Within optPBE-vdW, triclinic C$_6$H$_5$BrN$_2$ in P$\bar{1}$ (pressure: 2 GPa) (remark: doubtful) is found to have a harmonic mean of the directional hole effective masses of 3.163 m0.
Within HSEsol, trigonal ordered Sr$_{0.25}$Ca$_{0.75}$Cu in P3m1 ([1$\bar{1}$00] axis strained uniaxially by -2%) is found to have a calculated band gap of 0.00 eV.
Within r2SCAN+rVV10, orthorhombic C$_5$H$_5$Br$_2$N in Pca2$_1$ (pressure: 4.5 GPa) is found to have an atomic volume of 10.8 Å^3/atom. Measurements on C5H5Br2N (Pca21) at ambient pressure find a volume of 13.59 Å³/atom (293 K, diffraction).
orthorhombic V$_5$CdC$_2$ in Immm was studied in PBEsol, where its lowest zone-center optical phonon frequency (negative if imaginary) equals 152.6 cm^-1.
monoclinic WIr$_3$Co$_2$ in C2/m was studied in PBEsol, where its atomic volume equals 13.2 Å^3/atom.
Within PBEsol, trigonal CaGeSeO$_6$ in P312 is found to have a lowest zone-center optical phonon frequency (negative if imaginary) of 184.0 cm^-1, an average high-frequency dielectric constant of 3.690, a mean long-wavelength refractive index of 1.921 and a Δn (n$_e$ − n$_o$) of -0.199.
Within r2SCAN, monoclinic Zn$_4$HgS$_2$Te$_3$ in Cm is found to have an E$_f$ of -0.58 eV per atom.
trigonal Zr$_2$Ni$_4$GaSb in P$\bar{3}$m1 ([1$\bar{1}$00] axis strained uniaxially by +1%) was studied in PBEsol+DMFT, where its largest screened d-shell local moment in the paramagnetic phase equals 0.071 Bohr magnetons, its largest instantaneous d-electron local moment equals 1.030 Bohr magnetons and its quasiparticle mass enhancement equals 1.191.
Within GW (G0W0 from r2SCAN), trigonal CdS in P3m1 is found to have a calculated lowest direct bandgap of 2.014 eV. As measured, CdS (hexagonal, P63mc) has a band gap of 2.42 eV.
Within HSE06+D3, orthorhombic SeO$_2$ in P2$_1$2$_1$2$_1$ is found to have an atomic volume of 15.1 Å^3/atom. Experiment gives SeO2 (P42/mbc) a volume of 14.65 Å³/atom (173 K, diffraction).
tetragonal Rh$_2$CoIn in I4/mmm was studied in SevenNet-l3i5 (machine-learned potential) (remark: doubtful: it relaxed to a cell whose proportions differ from the given one's by over 8%), where its atomic volume equals 15.0 Å^3/atom.
trigonal AgSnSb in P3m1 (-0.5% (0001) biaxial strain) was studied in PBEsol, where its DOS within ~0.2 eV of E$_F$ equals 0.440 states/eV per atom, its mean Fermi speed equals 9.882 10⁵ m/s, its E$_{strain}$ equals 0.072 meV/atom and its mean in-plane normal stress in the tension-positive convention equals -0.083 GPa.